Simulation summary

When cubic ordered SnTe₀.₂₅Se₀.₇₅ in Pm3̄m is calculated with SevenNet-l3i5 (machine-learned potential), the volume is 29.0 Å³/atom. When monoclinic Ga₆In₂As₇Sb in Cm is calculated with r²SCAN, the volume is 24.8 Å³/atom. Experiment gives HMgOF (Pnma) a volume of 9.10 Å³/atom (diffraction). When orthorhombic HMgOF in Pmn2₁ is calculated with GGA-PBEsol, the volume is 8.7 Å³/atom. When cubic Ca₆Si₂NF in Fm3̄m is calculated with GGA-PBEsol, the volume is 21.2 Å³/atom. We ran r²SCAN on NbCoGe in F-43m and found that its volume is 15.2 Å³/atom. When monoclinic vanadium iron carbide VFe₅C₂ in P2₁ is calculated with GGA-PBEsol, the volume is 9.0 Å³/atom. When tetragonal LiAg₄Zn₄ intermetallic in I4/mmm is calculated with HSE, the volume is 15.9 Å³/atom. When AlBAs2 in P-4m2 is calculated with GGA-PBEsol, the volume is 17.9 Å³/atom. When Lu12AsPS8 in Amm2 is calculated with GGA-PBEsol, the volume is 19.7 Å³/atom. When Co4PdPt5Ni2 in P1 is calculated with GGA-PBEsol, the volume is 13.0 Å³/atom. In the lab, BaMg2Bi2 (P-3m1) shows a volume of 33.63 Å³/atom (diffraction). When tetragonal BaMg₂Bi₂ intermetallic in I4/mmm is calculated with r²SCAN, the volume is 32.6 Å³/atom. When monoclinic Cd₂Ge₂P₃As in C2 is calculated with r²SCAN, the volume is 23.1 Å³/atom.